Calculated properties

Experimentally, unstrained SiO2 (hexagonal, P3121) has a band gap of 8.9 eV (direct). SiO$_{2}$ (P3$_{1}$21) (under biaxial strain of +3.6% in the (0001) plane, other dimensions fixed) was studied in DFT (r2SCAN), where its computed electronic band gap equals 6.33 eV.

Within DFT (PBE), ReMoO5 (Cc) (-1% biaxial strain in the (100) plane) is found to have a density of electronic states g(E) within roughly 0.4 eV on either side of the Fermi level of 0.366 states/eV per atom, an elastic strain energy of 2.347 meV/atom and an avg. in-plane stress (+ = tension) of -2.756 GPa.

Within WC, VLi$_{8}$O$_{6}$ (R-3) (remark: doubtful) is found to have a density of electronic states g(E) within roughly 0.4 eV on either side of the Fermi level of 0.241 states/eV per atom and a DOS spin polarization near E$_{F}$ of 99.75 %.

NiAs-type TiAs ((0001) plane strained biaxially by +0.8%) was studied in DFT (PBEsol), where its density of electronic states g(E) within roughly 0.2 eV on either side of the Fermi level equals 0.785 states/eV per atom, its average v$_{F}$ equals 3.030 10⁵ m/s, its elastic strain energy equals 0.474 meV/atom and its avg. in-plane stress (+ = tension) equals 1.172 GPa.

Within DFT (PBEsol), NiTaSi (F-43m) is found to have a compression modulus of 203 GPa.

Experiment gives Ni2SiO4 (Pnma) an ordered moment of 2.08 μB (for Ni, 2 K, neutron powder diffraction). Within DFT (LDA), Ni2SiO4 (Fd-3m) (spins alternating (001) planes) is found to have a maximum atom-resolved spin moment of 1.541 Bohr magnetons.

AlIn$_{2}$N$_{3}$ (P3m1) ((0001) plane strained biaxially by -2%) was studied in DFT (PBE), where its unit-cell edge length a equals 3.348 Å, its c-axis lattice parameter equals 17.01 Å, its D$_{calc}$ equals 6.007 g/cm^3, its mean nearest-neighbour distance equals 2.019 Å, its shortest Al–neighbor distance in the first coordination shell equals 1.878 Å and its distance from Al to its farthest first-shell neighbor equals 2.011 Å.

MoWTa$_{2}$P$_{4}$ (Pmm2) was studied in DFT (PBEsol), where its volume equals 14.8 Å³ per atom.

Ga$_{2}$Tl$_{2}$SeTe$_{3}$ (Fmm2) was studied in MACE-MPA-0 (machine-learned potential), where its volume equals 31.7 Å³ per atom.

BiRbK$_{2}$Cl$_{6}$ (Fm-3m) (pressurized to 1.5 GPa) was studied in DFT (PBEsol), where its hole effective mass (harmonic mean over directions) equals 0.809 m_e.

CsGeCl$_{3}$ (R3m) was studied in MACE-MPA-0 (machine-learned potential), where its C44 equals 8.28 GPa, its VRH Poisson's ratio equals 0.236, its aggregate compressional wave velocity V$_{P}$ equals 2.435 km s⁻¹, its transverse sound velocity v$_{t}$ of the polycrystalline aggregate equals 1.431 km s⁻¹ and its Debye temperature from elastic constants equals 144.4 K.

Within DFT (PBE), a sheet of ZnSe is found to have a VBM depth below vacuum of 4.98 eV.

Al$_{3}$GaIn$_{2}$N$_{6}$ (P31m) (+1.2% uniaxial deformation along [0001]) was studied in DFT (PBE), where its unit-cell edge length a equals 5.675 Å, its c-axis lattice parameter equals 5.423 Å, its D$_{calc}$ equals 5.097 g/cm^3, its mean nearest-neighbour distance equals 1.959 Å, its shortest N–neighbor distance in the first coordination shell equals 1.898 Å and its distance from N to its farthest first-shell neighbor equals 2.203 Å.

Co$_{6}$WTa (P-6m2) (+1.2% uniaxial deformation along [11-20]) was studied in EAM (force field), where its elastic strain energy equals -2.760 meV/atom and its longitudinal stress in uniaxial tension (+) or compression (−) equals -3.212 GPa.

In experiments on RuTi (Pm-3m) at ambient pressure, the volume is 14.47 Å³/atom (diffraction). Within DFT (r2SCAN), B2 RuTi (pressurized to 10 GPa) is found to have a volume of 13.9 Å³ per atom.

SnZr$_{2}$HfO$_{8}$ (I-4) was studied in MACE-MPA-0+D3(BJ) (machine-learned potential) (remark: without LO-TO splitting), where its highest optical phonon frequency at Γ equals 700 1/cm.

Within DFT (PBEsol), LaScSi$_{2}$O$_{7}$ (C2) is found to have an average La-site bond length (6 nearest neighbors) of 2.424 Å.

Within HSE06@PBE, Al$_{2}$AsSb (R3m) (-1.5% uniaxial deformation along [0001]) is found to have a computed electronic band gap of 1.09 eV.

Within DFT (LDA), SnCdS2 (P4mm) is found to have an average v$_{F}$ of 3.947 10⁵ m/s.

Within DFT (PBEsol), Tl$_{2}$ClI (Amm2) (-4.5% uniaxial deformation along [100], cell otherwise fixed) (remark: without LO-TO splitting) is found to have a highest optical phonon frequency at Γ of 105 1/cm.

ScInS3 (Cm) was studied in DFT (PBE) (remark: doubtful), where its hole effective mass (harmonic mean over directions) equals 0.635 m_e.

Within optB88-vdW, HfTeSe (P-3m1) (+1.5% shear, axes [1-100] and [11-20]) is found to have a density of electronic states g(E) within roughly 0.4 eV on either side of the Fermi level of 0.172 states/eV per atom, an elastic strain energy of 0.769 meV/atom and a τ$_{shear}$ of 0.575 GPa.

Hf$_{2}$PbSrO$_{6}$ (Amm2) was studied in DFT (PBEsol), where its m$_{e}$* equals 0.74 m_e.

AlGa$_{4}$AsPSb$_{3}$ (P1) (P1-ordered, unlike-pair fraction 60%) was studied in DFT (PBE), where its D$_{calc}$ equals 4.845 g/cm^3, its mean nearest-neighbour distance equals 2.530 Å, its unit-cell edge length a equals 7.301 Å, its unit cell dimension b equals 8.461 Å and its c-axis lattice parameter equals 9.443 Å.